{"formula": "zinc-blende tantalum(IV) carbide", "case": "(110)-oriented surface, film thickness 8.5 Å", "xc": "DFT (PBEsol)", "work function [eV]": 4.2, "observed": "TaC (Fm-3m): work function 3.7 eV (in vacuum, approximate)"}
{"formula": "lanthanum iron silicide LaFeSi", "sg": "P4/nmm", "xc": "DFT (PBEsol)", "lattice constant a [Å]": 4.046, "lattice constant c [Å]": 7.022, "density [g/cm³]": 6.438, "mean distance to the nearest neighbour [Å]": 2.530, "shortest distance between two atoms [Å]": 2.303, "observed": "a = 4.11, c = 7.16 Å (tetragonal layered 111-type, powder X-ray diffraction)"}
{"formula": "potassium silver arsenide K2AgAs", "sg": "Cmcm", "case": "Sn_As defect, doped with 25% tin", "xc": "TPSS", "net spin moment of the cell [μB]": 1, "largest spin moment on one atom [μB]": 0.341}
{"formula": "ordered Sn0.125Si0.875C", "sg": "Cm", "case": "V_Si^{0} defect (site 5 of 7), supercell of 32 atoms", "xc": "r2SCAN meta-GGA", "mean outward shift of the defect site's first shell of neighbours [Å]": 0.273, "largest shift of a host atom [Å]": 0.337}
{"formula": "zinc metal (Zn)", "case": "thin (0001)-oriented layer, thickness: approx. 7 Å", "xc": "WC", "density of states within about 0.2 eV of the Fermi level [states/eV per atom]": 0.202}
{"formula": "ordered Al0.5Ga0.5N", "sg": "P3m1", "case": "(11-20)-oriented surface, film thickness 7.9 Å", "xc": "DFT (PBE)", "electron affinity [eV]": 3.5}
{"formula": "ordered Mg0.25Cd0.5Zn0.25Te0.25S0.75", "sg": "P1", "xc": "PET-OMat-S (machine-learned potential)", "volume [Å³ per atom]": 26}
{"formula": "D023 hafnium trialuminide", "case": "Ta_Hf defect, doped with 10% tantalum", "xc": "DFT (PBEsol)", "lattice constant a [Å]": 3.965, "lattice constant c [Å]": 17.02, "mean distance from the doped site to its 12 nearest neighbours [Å]": 2.851, "change in volume per atom [%]": -0.746}